DFT results

| formula | symmetry | system | method | remark | result | observed |
|---|---|---|---|---|---|---|
| Ni (nickel) | I4/mmm | - | vdW-DF-C09 | - | D(E) averaged from about 0.4 eV below to about 0.4 eV above EF 1.584 states/eV per atom; spin polarisation near the Fermi level -66.53 %; largest local magnetic moment (spin contribution) 0.632 μB | Ni (Fm-3m): ordered moment 0.62 μB (for Ni, neutron scattering) |
| MoNbS2Se2 | P3m1 | biaxially strained by -0.8% in the (0001) plane | DFT (LDA) | - | D(E) averaged from about 0.4 eV below to about 0.4 eV above EF 0.394 states/eV per atom | - |
| rock-salt zirconium mononitride | - | - | DFT-r2SCAN | - | D(E) averaged from about 0.4 eV below to about 0.4 eV above EF 0.319 states/eV per atom | - |
| CNbTa | P3m1 | neutral tantalum vacancy (V_Ta), supercell size: 27 atoms | DFT-PBE | - | D(E) averaged from about 0.4 eV below to about 0.4 eV above EF 0.461 states/eV per atom | - |
| AsBInP | P3m1 | - | DFT-PBEsol | - | D(E) averaged from about 0.4 eV below to about 0.4 eV above EF 0.102 states/eV per atom | - |
| TaMoS4 | P-6m2 | As substituting for S (next to 3 Mo), 1 in 36 | DFT-r2SCAN | doubtful | D(E) averaged from about 0.4 eV below to about 0.4 eV above EF 0.381 states/eV per atom | - |
| AuRu7 | Pmm2 | long dopant–dopant distance | TPSS | - | D(E) averaged from about 0.4 eV below to about 0.4 eV above EF 1.029 states/eV per atom | - |
| FeGa2Hf6 | P-62m | neutral gallium on the hafnium site (Ga_Hf) (13-fold site), supercell size: 27 atoms | DFT-r2SCAN | - | D(E) averaged from about 0.4 eV below to about 0.4 eV above EF 0.842 states/eV per atom | - |
| Al2RhRu | P4/mmm | neutral rhodium vacancy (V_Rh), supercell size: 32 atoms | DFT-r2SCAN | doubtful | D(E) averaged from about 0.4 eV below to about 0.4 eV above EF 0.375 states/eV per atom | - |
| CsRb | P4/mmm | - | DFT-PBE | - | D(E) averaged from about 0.4 eV below to about 0.4 eV above EF 1.022 states/eV per atom | - |
| HfS8TaZr2 | - | zirconium-site yttrium (Y_Zr) (site 1 of 2) in a sheet, 1 out of 4 | DFT-PBE | - | D(E) averaged from about 0.4 eV below to about 0.4 eV above EF 0.192 states/eV per atom | - |
| C2HfN3Zr4 | Cm | neutral hydrogen at an interstitial site (H_i), supercell size: 30 atoms | DFT-r2SCAN | - | D(E) averaged from about 0.4 eV below to about 0.4 eV above EF 0.245 states/eV per atom | - |
| SiYb | Cmcm | - | DFT-PBEsol | - | D(E) averaged from about 0.4 eV below to about 0.4 eV above EF 0.400 states/eV per atom | - |
| δ-titanium dihydride | - | titanium-site hafnium (Hf_Ti), 1 out of 16 | DFT-PBEsol | - | D(E) averaged from about 0.4 eV below to about 0.4 eV above EF 0.453 states/eV per atom | - |
| AgIn | Pm | silver-site cadmium (Cd_Ag) (next to 6 Ag and 6 In), doped with 20% cadmium | DFT-PBEsol | - | D(E) averaged from about 0.4 eV below to about 0.4 eV above EF 0.351 states/eV per atom | - |
| Pt4Pd2Si3 | Amm2 | - | AM05 | - | D(E) averaged from about 0.4 eV below to about 0.4 eV above EF 0.211 states/eV per atom | - |
| C2Hf2N3Ti3 | Cm | carbon-site silicon (Si_C) (next to 3 Hf and 3 Ti), doped with 25% silicon | DFT-PBE | - | D(E) averaged from about 0.4 eV below to about 0.4 eV above EF 0.335 states/eV per atom | - |
| NbSTe3W | P3m1 | tellurium-site antimony (Sb_Te) (site 3 of 3), 1 out of 12 | r2SCAN+rVV10 | - | D(E) averaged from about 0.4 eV below to about 0.4 eV above EF 0.429 states/eV per atom | - |
| W (wolfram) | - | substitutional hafnium (Hf_W), 1 out of 32 | DFT-PBE | - | D(E) averaged from about 0.4 eV below to about 0.4 eV above EF 0.430 states/eV per atom | - |
| AsNiO3 | R3m | - | DFT-PBEsol | doubtful | D(E) averaged from about 0.4 eV below to about 0.4 eV above EF 0.450 states/eV per atom | - |
| CaCu5-type Co5Y | - | cobalt-site iron (Fe_Co) (6-fold site), doped with 6.67% iron | DFT-PBEsol | - | D(E) averaged from about 0.4 eV below to about 0.4 eV above EF 1.279 states/eV per atom; spin polarisation near the Fermi level -68.84 %; net magnetic moment of the simulation cell (spin only) 22.22 μB; largest local magnetic moment (spin contribution) 2.523 μB | - |
| ReS3SeSn | P3m1 | - | PBE+D3(BJ) | - | D(E) averaged from about 0.4 eV below to about 0.4 eV above EF 0.453 states/eV per atom | - |
| YPtZn | I4mm | - | DFT (LDA) | - | D(E) averaged from about 0.4 eV below to about 0.4 eV above EF 0.409 states/eV per atom | - |
| geversite (platinum diantimonide) | - | (111) surface plane, 7.5 Å thick layer | DFT-r2SCAN | doubtful: the cell's symmetry or starting geometry may have kept it from a lower structure | D(E) averaged from about 0.4 eV below to about 0.4 eV above EF 0.612 states/eV per atom | - |
| Mn (manganese metal) | Fm-3m | substitutional molybdenum (Mo_Mn), doped with 12.5% molybdenum | DFT-PBE | doubtful: the cells may be in different spin or electronic states, so their differences needn't come from the stated change | D(E) averaged from about 0.4 eV below to about 0.4 eV above EF 1.481 states/eV per atom; spin polarisation near the Fermi level 2.95 %; net magnetic moment of the simulation cell (spin only) 3.142 μB; largest local magnetic moment (spin contribution) 2.056 μB | - |
| NbSi2Ta | Pmm2 | silicon-site arsenic (As_Si) (next to 2 Nb, 6 Si and 4 Ta), doped with 25% arsenic | WC | - | D(E) averaged from about 0.4 eV below to about 0.4 eV above EF 0.494 states/eV per atom | - |
| B2CoFe | Pmn21 | neutral iron vacancy (V_Fe), supercell size: 32 atoms | DFT-PBEsol | - | D(E) averaged from about 0.4 eV below to about 0.4 eV above EF 0.655 states/eV per atom; spin polarisation near the Fermi level -39.60 %; net magnetic moment of the simulation cell (spin only) 6.029 μB; largest local magnetic moment (spin contribution) 1.268 μB | - |
| TiN (titanium mononitride) | - | titanium-site niobium (Nb_Ti), 1 out of 16 | DFT (LDA) | - | D(E) averaged from about 0.4 eV below to about 0.4 eV above EF 0.409 states/eV per atom | - |
| Co2Ni3Si10 | C2/m | - | DFT-PBE | - | D(E) averaged from about 0.4 eV below to about 0.4 eV above EF 0.207 states/eV per atom | - |
| C5HfNb2Ta2 | Imm2 | - | LAK | - | D(E) averaged from about 0.4 eV below to about 0.4 eV above EF 0.286 states/eV per atom | - |
| InLaPtSi2 | Pmm2 | - | DFT-PBEsol | - | D(E) averaged from about 0.4 eV below to about 0.4 eV above EF 0.341 states/eV per atom | - |
| Pt2GeSi | Pm | In substituting for Ge (site 4 of 4), 1 in 8 | DFT-r2SCAN | doubtful: the average over energy may be far from the value at the Fermi level itself, and can even change the other way | D(E) averaged from about 0.4 eV below to about 0.4 eV above EF 0.235 states/eV per atom | - |